First-principles data

crystal; space group; measured; method; volume [Å³/atom]
RbCuTe; Cmcm; -; r2SCAN+rVV10; 36.7
rhombohedral perovskite LaCoO₃; -; LaCoO3 (Pm-3m): volume 11.15 Å³/atom (diffraction); r2SCAN+U; 11.2
tetragonal LaCu₂Ge₂; I4/mmm; -; DFT (r2SCAN); 18.1
tetragonal BaNH; I4mm; -; DFT (PBEsol); 16.8
cubic NbRhSb; F4̄3m; -; r2SCAN+rVV10; 19.6
BaHg2Sn2; I4/mmm; -; DFT (PBEsol); 29.0
tetragonal LaOsPO; P4/nmm; -; DFT (r2SCAN); 17.5
cubic Bi₂Pd₂O₇; Fd3̄m; -; DFT (r2SCAN); 12.7
monoclinic Hg₂MoO₄; C2/c; -; DFT (r2SCAN); 20.0
trigonal Zn₂AlAsSe₂; P3m1; -; r2SCAN+rVV10; 22.5
trigonal NaAg₂Pr₃Br₁₂; P3; -; r2SCAN+rVV10; 27.0
tetragonal SrCuGe₃; I4mm; -; DFT (r2SCAN); 19.9
tetragonal Sr₂InGe₂; P4/mbm; -; DFT (PBEsol); 26.4
trigonal Ag₂Sb₄Te₃; P3̄m1; -; DFT (r2SCAN); 27.6
MgAgAs-type ScAuSn; -; volume 22.04 Å³/atom (diffraction); r2SCAN+rVV10; 22.2
tetragonal KNaAu₂H₆; P4/nmm; -; DFT (r2SCAN); 12.9
BeScBr; P-3m1; -; r2SCAN+rVV10; 19.9
antiperovskite Ti₃TlC; -; -; DFT (PBEsol); 14.9
hexagonal PdAlO₂; P6₃/mmc; -; DFT (r2SCAN); 10.4
hexagonal Li₂RhPt; P6̄m2; -; r2SCAN+rVV10; 13.2
cubic KPtP; P2₁3; -; DFT (r2SCAN); 22.4
CsLuCdSe3; Cmcm; -; DFT (r2SCAN); 31.2
Ag2CuAsS4; Pmn21; -; DFT (r2SCAN); 20.9
monoclinic Ni₄BeB₄; C2/c; -; DFT (r2SCAN); 7.8
orthorhombic AlGeP; Imm2; -; hybrid DFT (HSE06); 21.4
rhombohedral LiRu₂Rh₂; R3̄m; -; DFT (r2SCAN); 13.6
monoclinic Ca(OH)I; C2/m; -; r2SCAN+rVV10; 20.6
trigonal SrAl₂Si₂O₈; P3̄; -; DFT (r2SCAN); 13.7
rhombohedral In₂TeS; R3̄m; -; DFT (r2SCAN); 26.2
AlGePo; R-3m; -; rev-vdW-DF2; 30.1
NaNbO2; P63/mmc; volume 11.01 Å³/atom (diffraction); r2SCAN+rVV10; 10.8
tetragonal AlS₄; I4₁/amd; -; DFT (r2SCAN); 25.1